Compound & Symmetry & System & Method & Remark & Result & observed \\
\hline
GaInN2 & No. 8 & +1.2% biaxial strain in the (010) plane & DFT (PBEsol) & - & volume 13.5 Å3/atom & - \\
ZnNa6Sb2 & No. 12 & - & DFT (r2SCAN) & - & mean first-shell distance ⟨R⟩ for the Sb site 2.723 Å & - \\
PdCo6 & No. 12 & -3% biaxial strain in the (100) plane, other dimensions held & DFT (PBEsol) & - & average nearest-neighbour interatomic distance 2.371 Å; shortest Pd–neighbor distance in the first coordination shell 2.481 Å; d_max from Pd to its first coordination shell 2.487 Å & - \\
KSi3VO9 & No. 188 & - & PBE+U & - & lattice parameter along the a axis 6.748 Å; unit cell dimension c 9.686 Å & - \\
NbVO4 & No. 65 & -4.5% uniaxial strain along [100], other dimensions held & hybrid DFT (HSE06) & - & computed bandgap energy 0.00 eV & - \\
magnesite (magnesium carbonate) & - & - & PBE+U & - & computed min. direct gap 5.604 eV & - \\
FeNi & R-3m & - & DFT (PBE) & - & mean density of states in a window of roughly ±0.2 eV centred on EF 0.914 states/eV per atom; avg. Fermi velocity vF 3.436 10⁵ m/s; spin polarization P close to the Fermi level -61.29 %; largest atomic spin magnetic moment 2.563 μ_B & Fe0.5Ni0.5 (alloy, Fm-3m): ordered moment = 2.6 μB (for Fe, neutron diffraction and magnetometry) \\
VTiCN & No. 160 & - & DFT (r2SCAN) & - & mean density of states in a window of roughly ±0.2 eV centred on EF 0.412 states/eV per atom; avg. Fermi velocity vF 4.396 10⁵ m/s & - \\
Au5Cu3 & No. 139 & - & MACE-MPA-0 (machine-learned potential) & - & stiffness matrix element C44 51.85 GPa; ν_VRH 0.389; isotropic aggregate VP 3.405 km/s; speed of sound (shear waves, polycrystal) 1.454 km/s; Debye temperature derived from elastic moduli 194.0 K & - \\
Al2NP & P3m1 & - & PBE+D3(BJ) & - & volume 13.6 Å3/atom & - \\
cobalt pernitride & No. 164 & - & rev-vdW-DF2 & - & lowest optical phonon frequency at Γ (imaginary shown as negative) -253.2 cm-1 & - \\
TaAgCs2S4 & No. 70 & - & AM05 & doubtful & average electron effective mass 2.81 m₀ & - \\
barium titanate & No. 38 & -0.8% uniaxial strain along [100] & DFT (PBE) & - & lattice parameter along the a axis 3.950 Å; cell parameter along the b axis 5.830 Å; unit cell dimension c 5.887 Å; mass per unit volume 5.713 g cm⁻³; average nearest-neighbour interatomic distance 2.064 Å; shortest Ba–neighbor distance in the first coordination shell 2.790 Å & BaTiO3 (Amm2): a = 3.99, b = 5.669, c = 5.682 Å (diffraction, on the paper's own axes); unstrained BaTiO3 (tetragonal, P4mm): density = 6.08 g/cm³ (293 K) \\
AlCu9Gd2 & No. 65 & - & PBE+U & - & volume 15.6 Å3/atom & - \\
ZnHgCdTe3 & No. 8 & - & PET-OMAD-S (machine-learned potential) & - & formation energy -0.30 eV per atom & - \\
V2Ti3Ge3 & No. 193 & +1.6% uniaxial strain along [0001] & DFT (PBE) & - & volume 15.4 Å3/atom & - \\
Au5Ba & No. 191 & - & DFT (r2SCAN) & - & formation energy -0.49 eV per atom & - \\
Al8Ga2V2Sm & No. 63 & - & DFT (PBE) & - & formation energy -0.20 eV per atom & - \\
SnZnSeTe & No. 160 & - & DFT (PBE) & doubtful & volume 32.6 Å3/atom & - \\
PtCo3Si4 & No. 146 & - & SevenNet-l3i5 (machine-learned potential) & - & volume 11.8 Å3/atom & - \\
MoNbTi2S8 & No. 12 & - & GFN1-xTB (tight binding) & - & incompressibility 28 GPa & - \\
Sn2GeSe6 & - & 2D sheet, +3% biaxial strain in its plane & PET-OMat-S (machine-learned potential) & without LO-TO splitting & ω_max(Γ) 250 cm-1 & - \\
manganite (HMnO2) & - & at 8 GPa & DFT (PBEsol) & doubtful: the gap is so narrow that the bands may be inverted & direction-averaged hole mass mh (harmonic mean) 1.101 m₀ & - \\
rutile germanium dioxide & - & started as Pnnm & PW91 & doubtful: it includes the strain energy of another functional's geometry & ΔE relative to the rutile structure -0.100 meV per atom & - \\